Formula & Space group & Case & Functional & Calculated minimum direct band gap [eV] & observed \\
\hline
ZnSeO$_{4}$ (zinc selenate) & Pnma & - & HSE03 & 3.785 & - \\
willemite-II silicon nitride & - & (001) in-plane biaxial strain of -1% & PBE0 & 6.505 & unstrained Si3N4 (c (cubic), Fd-3m): band gap 4.8 eV \\
ZrTiSe4 & P-4m2 & - & r2SCAN & 0.357 & - \\
LaCuOSe (lanthanum copper oxyselenide) & P4/nmm & (001) plane strained biaxially by -2.4%, remaining dimensions unchanged & GW (G0W0@PBE) & 2.663 & unstrained LaCuOSe (P4/nmm): band gap 2.82 eV \\
BiNbS$_{2}$Se$_{2}$ & - & two-dimensional crystal, both in-plane lattice constants changed by +4.5% & GLLB-SC & 1.332 & - \\
CaHgOS & P6$_{3}$mc & (0001) plane strained biaxially by +1.6%, remaining dimensions unchanged & r2SCAN & 1.139 & - \\
low kalsilite (AlKO$_{4}$Si) & - & (0001) plane strained biaxially by +2%, remaining dimensions unchanged & PBE & 4.552 & - \\
NaTlSb2Se4 & C2/m & +2% uniaxial strain along [001] & HSE06@PBE & 0.973 & - \\
TiWO5 & I4mm & at 16 GPa & B3LYP & 2.530 & - \\
AlSb (aluminum antimonide) & F$\bar{4}$3m & - & GW (G0W0@PBE) & 2.345 & smallest direct gap 2.22 eV \\
mercury zinc sulfide HgZnS$_{2}$ & P3m1 & under uniaxial strain of +3% in the [11$\bar{2}$0] direction & GW (G0W0@PBE) & 1.015 & - \\
cubic perovskite potassium niobium oxide & - & (110) plane strained biaxially by -2.25%, remaining dimensions unchanged & HSE06@PBE & 4.005 & - \\
GeSi$_{5}$ & Imm2 & - & HSE06@PBE & 1.645 & - \\
LiZnPS$_{4}$ (lithium zinc thiophosphate) & I$\bar{4}$ & (001) in-plane biaxial strain of -4.5% & PBE0@PBE & 4.736 & - \\
Hf$_{3}$S$_{4}$Se$_{2}$ & P$\bar{3}$m1 & +1.5% shear deformation between [0001] and [1$\bar{1}$00] & HSEsol & 1.678 & - \\
yttrium lutetium chloride YLuCl$_{6}$ & C2 & +1% uniaxial deformation along [100], cell otherwise fixed & PBE0 & 6.961 & - \\